## Cr2Ni3Pt4 (C2/m, no. 12)
r2SCAN results
η of the EFG at Cr: 0.49

## hcp Dy
B3LYP results
average volume per atom: 33.3 Å³/atom
lab value: volume = 31.52 Å³/atom (diffraction)

## YPtAl3 (Pnma, no. 62)
r2SCAN results
principal EFG component Vzz at the Pt site: -6.75 ×10²¹ V/m²
η of the EFG at Pt: 0.47

## BaMnSe3 (C2/c, no. 15)
r2SCAN results
Néel point: 81 K
mean-field transition temperature TMF: 125 K
paramagnetic Curie temperature θp: -106 K
bandwidth of spin-wave excitations: 25 meV
velocity of the slowest spin waves: 4.2 km s⁻¹

## Ag2PbHgCl6 (R3, no. 146)
r2SCAN+rVV10 results
principal EFG component Vzz at the Hg site: 3.12 ×10²¹ V/m²
η of the EFG at Hg: 0.00
magnitude of CQ(Hg): 29.2 MHz
position of the highest-frequency peak in the mercury NQR spectrum: 14.6 MHz

## Mo2C (010) (Pbcn)/FeSn (0001) (P6/mmm) stack
r2SCAN+rVV10 results
work of separation: 3.85 J/m^2
minimum interfacial distance: 2.14 Å
ΔΦ (film relative to the substrate): -0.58 eV

## SrCr10O15 (Cmce, no. 64)
r2SCAN+U shifted to the HSE06 gap results
absorption coefficient at 589 nm from direct transitions: 7.4 per μm

## Ba2RhO4 (I4/mmm, no. 139)
r2SCAN results
Curie point temperature: 156 K

## C3H8Cl5N2NaO2Os (P-1)
r2SCAN+rVV10 results
magnitude of CQ(Os): 881 MHz
position of the highest-frequency peak in the osmium NQR spectrum: 449 MHz

## TlPbIrO4 (Imma, no. 74), iridium-193 Mössbauer spectra
r2SCAN results
quadrupolar splitting for Ir: -1.14 mm/s
principal EFG component Vzz at the Ir site: -7.16 ×10²¹ V/m²
η of the EFG at Ir: 0.41

## Sm2PuN4 (Pbam, no. 55)
r2SCAN shifted to the HSE06 gap results
remark: 4f levels left out
absorption coefficient at 589 nm from direct transitions: 19 per μm

## LaSiBO5 (P31)
GW (G0W0 from r2SCAN) results
calculated band-gap energy: 8.34 eV

## Sr2CeCrO6 (P2_1/c, no. 14)
r2SCAN + spin-orbit coupling results
mL(Ce) with the spin axis along [1 0 0.93]: -0.011 Bohr magnetons
mL(Cr) with the spin axis along [1 0 0.93]: -0.048 Bohr magnetons

## NiInGaF6 (P312)
r2SCAN+U results
Ni RMS displacement per axis at 0 K: 0.045 Å
In RMS displacement per axis at 0 K: 0.056 Å
Ga RMS displacement per axis at 0 K: 0.042 Å
F RMS displacement per axis at 0 K: 0.066 Å

## MgFe2P2 (I4/mmm, no. 139)
r2SCAN + spin-orbit coupling results
orbital magnetic moment of iron with spins along [1 −1 0]: 0.035 Bohr magnetons
m_orb(Fe) for M ∥ c: 0.015 Bohr magnetons

## Ba3Sr3Sb2N2 (P6_3/mmc, no. 194), hole carriers
r2SCAN + spin-orbit coupling results
remark: The undoped crystal's own electrons and holes change the coefficient by 10 μV/K or more up to 10¹⁸ per cm³ at 900 K, and the second set's often at heavier doping and lower temperature too. Those values hang on the gap, and on giving electrons and holes the same relaxation time. r2SCAN usually makes a gap too narrow. HSE06 gives these bands a gap of 1.25 eV
peak thermoelectric power factor per relaxation time at 300 K: 5.5 ×10¹⁰ W/(m K² s)
peak thermoelectric power factor per relaxation time at 600 K: 13 ×10¹⁰ W/(m K² s)

## La2MgTiO6 (P2_1/c, no. 14), Mn_{Mg}
r2SCAN with HSE06 band edges results
remark: further charges may be stable
(5+/2+) charge transition level above the VBM: 0.19 eV

## YPt3 (100) (Pm-3m)/HfB2 (10-11) (P6/mmm) stack
r2SCAN+rVV10 results
remark: the work of separation and contact potential missed their lab checks
ΔΦ (film relative to the substrate): 0.80 eV

## MoSi2-type OsAl2, osmium-189 Mössbauer spectra
r2SCAN results
Os quadrupole coupling constant: -23.06 mm/s
principal EFG component Vzz at the Os site: -32.4 ×10²¹ V/m²
η of the EFG at Os: 0.00

## Cu2MgSiSe4 (I-42m, no. 121), hole carriers
HSE06 + spin-orbit coupling results
largest ratio of power factor to scattering time at 300 K with a thermopower of at least 100 μV/K in magnitude: 9.7 ×10¹⁰ W/(m K² s)

## Gd2Si2O7 (C2/m)
r2SCAN + spin-orbit coupling results
magneto-crystalline anisotropy energy density K_MCA: 0.48 MJ/m³
anisotropy energy E_ani: 0.22 meV per magnetic atom

## Sc6ZrAl (Cmmm)
r2SCAN results
electron count per formula unit in the interstitial region: 0.11

## Mn4AsP3 (Pmm2, no. 25)
r2SCAN results
elastic constant C12: 42.9 GPa
elastic constant C22: 143 GPa

## KPO2NH (R-3, no. 148), T/K = 300
r2SCAN results
percent 4-phonon contribution to τ⁻¹ of heat-carrying phonons: 11
100 × κC/(κP + κC): 26

## Ti3TaO8 (P1)
r2SCAN+U results
number of 3d electrons per titanium atom in filled states: 1.9
centroid of the occupied Ti 3d PDOS (E_VBM = 0): -5.05 eV
number of 5d electrons per tantalum atom in filled states: 2.3
centroid of the occupied Ta 5d PDOS (E_VBM = 0): -6.32 eV
number of 2p electrons per oxygen atom in filled states: 4.9
centroid of the occupied O 2p PDOS (E_VBM = 0): -4.93 eV

## Ti5Co4Ir (P4/mmm, no. 123), iridium-193 Mössbauer spectra
r2SCAN results
quadrupolar splitting for Ir: -1.81 mm/s
principal EFG component Vzz at the Ir site: -11.7 ×10²¹ V/m²
η of the EFG at Ir: 0.00

## FeAsS (Pmn2_1, no. 31)
r2SCAN + spin-orbit coupling results
iron orbital moment m_orb for S ∥ a: 0.019 Bohr magnetons
arsenic orbital moment m_orb for S ∥ a: -0.001 Bohr magnetons
m_orb(Fe) for M ∥ c: 0.019 Bohr magnetons
m_orb(As) for M ∥ c: 0.002 Bohr magnetons

## BaAuScTe3 (Pnma, no. 62)
r2SCAN+rVV10 results
principal EFG component Vzz at the Au site: 2.76 ×10²¹ V/m²
η of the EFG at Au: 0.71

## anti-CdCl2-type Y2C, neutral V_{Y}, Y-rich regime
r2SCAN+rVV10 results
E_f: 3.63 eV

## Ti4NiIr (P4/mmm)
r2SCAN results
magnitude of CQ(Ir): 158 MHz
position of the highest-frequency peak in the iridium NQR spectrum: 79.2 MHz

## Na2FeO3 (P-1)
r2SCAN results
Néel point: 159 K
mean-field transition temperature TMF: 379 K
paramagnetic Curie temperature θp: -408 K
bandwidth of spin-wave excitations: 50 meV
maximum magnon velocity: 18 km s⁻¹

## KHg2AlS4 (I222, no. 23)
r2SCAN+rVV10 results
principal EFG component Vzz at the Hg site: -62.3 ×10²¹ V/m²
η of the EFG at Hg: 0.18